{"compound": "cubic PbZrO3", "space_group": "Pm-3m", "experiment": "PbZrO3 (Pbam): volume = 14.27 Å³/atom (100 K, diffraction)", "method": "r2SCAN", "atomic volume [A^3/atom]": 14.4}
{"compound": "BaPt3Zn2P2", "space_group": "P-3m1", "method": "r2SCAN", "remark": "the crystal is unstable", "decomposition energy for Zn(s) release [eV per Zn atom]": -3.17}
{"compound": "KBi2VO6", "space_group": "Cc", "method": "r²SCAN+rVV10", "atomic volume [A^3/atom]": 16.3}
{"compound": "HfMo2O5", "space_group": "Cc", "method": "r2SCAN", "calculated VBM–CBM gap [eV]": 0.00}
{"compound": "BaY2Te4", "space_group": "C2/m", "method": "HSE06", "calculated minimum vertical gap between the valence and conduction bands [eV]": 1.77, "bandgap calculated with spin–orbit coupling (SOC) [eV]": 1.34}
{"compound": "La2MoO5", "space_group": "Pnma", "method": "r2SCAN", "density [g/cm3]": 5.87, "cohesive energy Ec [eV per atom]": 6.54}
{"compound": "ZrAg3Si", "space_group": "I4mm", "method": "r2SCAN", "calculated VBM–CBM gap [eV]": 0.00}
{"compound": "CeCoInCl6", "space_group": "Pnn2", "method": "r²SCAN+U", "atomic volume [A^3/atom]": 28.5}